{"formula": "CdMgS2", "case": "(010) slab, about 13 Å thick, with Zn for the outermost Mg", "xc": "MS1", "calculated band gap [eV]": 0.6}
{"formula": "LaZrNbN3", "sg": "P21/m", "case": "(010) surface, 9.9 Å film", "xc": "DFT-HSE06", "calculated band gap [eV]": 0.0}
{"formula": "ScZrTiAl", "sg": "P4/nmm", "case": "(100) surface, 8.3 Å film", "xc": "DFT-HSE06", "calculated band gap [eV]": 0.0}
{"formula": "ZnAgAuPt", "sg": "P4mm", "case": "(110) surface plane, 8.1 Å film", "xc": "DFT-HSE06", "calculated band gap [eV]": 0.0}
{"formula": "CoNi2Zn", "sg": "P4/mmm", "xc": "N12", "calculated band gap [eV]": 0.0}
{"formula": "CdZn3Zr8O2", "sg": "P1", "xc": "DFT-HSE06", "calculated band gap [eV]": 0.0}
{"formula": "copper molybdate", "sg": "C2/c", "xc": "MS0", "calculated band gap [eV]": 0.9}
{"formula": "NaKCsP", "sg": "P-3m1", "case": "(10-10) surface plane, 13.5 Å film", "xc": "r²SCAN+D3(BJ)", "remark": "doubtful: the gap is so narrow that the bands may be crossed or inverted", "calculated band gap [eV]": 0.1}
{"formula": "AuSrAs", "sg": "I41md", "case": "(110) surface plane, 4.6 Å film", "xc": "DFT (LDA)", "remark": "doubtful: the gap is so narrow that the bands may be crossed or inverted", "calculated band gap [eV]": 0.0}
{"formula": "AgTi2Zr3", "sg": "P4/mmm", "case": "(110) surface plane, 6.5 Å film", "xc": "DFT-HSE06", "calculated band gap [eV]": 0.0}
{"formula": "NiMnSrAs2", "sg": "I-4m2", "xc": "DFT-PBEsol", "calculated band gap [eV]": 0.0}
{"formula": "cadmium selenide", "sg": "P42/mnm", "case": "(100) surface plane, 11.1 Å film", "xc": "HISS", "calculated band gap [eV]": 2.4, "observed": "bulk CdSe (wurtzite, P63mc): band gap 1.73 eV"}
{"formula": "MoWS4", "sg": "Cmm2", "case": "two-dimensional crystal, 4 layers", "xc": "r²SCAN+rVV10", "calculated band gap [eV]": 1.2, "observed": "MoWS4 (alloy, P63/mmc): optical gap 1.87 eV (1 layer, reflectance contrast at room temperature)"}
{"formula": "AuTi", "case": "(100) slab, about 14 Å thick, with Cu for the outermost Au", "xc": "HSE12s", "calculated band gap [eV]": 0.0}
{"formula": "neodymium arsenate", "sg": "I41/a", "case": "(001) surface plane, 5.7 Å film", "xc": "DFT-HSE06", "calculated band gap [eV]": 5.3}
{"formula": "Bi3Ba4LiO12", "sg": "Im-3m", "xc": "r²SCAN0", "calculated band gap [eV]": 2.9}
{"formula": "Cu4AlInS6", "sg": "Cm", "xc": "DFT-r2SCAN", "calculated band gap [eV]": 0.0}
{"formula": "CuPd2Hf", "sg": "I4/mmm", "xc": "HISS+SOC", "calculated band gap [eV]": 0.0}
{"formula": "Ag4Sn2Se5", "sg": "R-3m", "case": "(10-11) surface, 7.2 Å film", "xc": "DFT-HSE06", "calculated band gap [eV]": 0.0}
{"formula": "full-Heusler Ru2TiGe", "case": "(110) surface plane, 4.3 Å film", "xc": "TASK", "calculated band gap [eV]": 0.0}
{"formula": "In2PtRhBa", "sg": "P4/nmm", "case": "(100) surface plane, 7.0 Å film", "xc": "HISS+SOC", "calculated band gap [eV]": 0.0}
{"formula": "Ga2In2ScN5", "sg": "Cm", "xc": "DFT-HSE06", "calculated band gap [eV]": 2.2}
{"formula": "In3AsSb2", "sg": "Cmc21", "xc": "WC", "calculated band gap [eV]": 0.0}
{"formula": "CaK2Br4", "sg": "C2/m", "xc": "N12-SX", "calculated band gap [eV]": 5.4}